Computed values

[PET-OMAD-S (machine-learned potential)] Ru5Pt3 (space group Pmm2, #25), [100] axis strained uniaxially by -2%: volume = 13.8 Å³/atom
[rigid-ion Morse (force field)] ZrO2 (space group P42/nmc), -2.4% biaxial strain in the (001) plane (remark: doubtful): volume = 10.6 Å³/atom [experimental value: unstrained ZrO2 (P42/nmc): volume = 11.13 Å³/atom (diffraction)]
[MACE-MPA-0 (machine-learned potential)] HfTa2C2Si (space group P-3m1): volume = 13.6 Å³/atom
[SevenNet-0 (machine-learned potential)] Mo2GeSi3 (space group Amm2, #38), [100] axis strained uniaxially by +0.8%: volume = 14.1 Å³/atom
[GGA-PBE] In4P3N (space group P-43m), -1.6% biaxial strain in the (001) plane: volume = 23.2 Å³/atom
[GGA-PBE] TiSiC2 (space group P3m1), -3% uniaxial strain along [0001]: volume = 11.6 Å³/atom
[r²SCAN] Hf2Zr3Ti3Si8 (space group Pmm2, #25), 12 GPa: volume = 15.2 Å³/atom
[SCAN] MgLaScO4 (space group I4mm, #107): volume = 12.2 Å³/atom
[Stillinger-Weber (force field)] Cd3Hg3SeTe5 (space group Cm): volume = 32.9 Å³/atom
[SevenNet-l3i5 (machine-learned potential)] Ga5PAs4 (space group R3m), -1% biaxial strain in the (0001) plane: volume = 22.8 Å³/atom
[GGA-PBE] Al2In2BiAs2Sb (space group Pmm2, #25): volume = 30.4 Å³/atom
[GGA-PBE] CoAg (space group Pm-3m, #221): volume = 14.5 Å³/atom